C12H18Cu4I4N4 (P-1): calculated and measured properties

Volume: calculated: r²SCAN+rVV10 11.63 Å³/atom | measured: 12.21 Å³/atom (200 K, diffraction)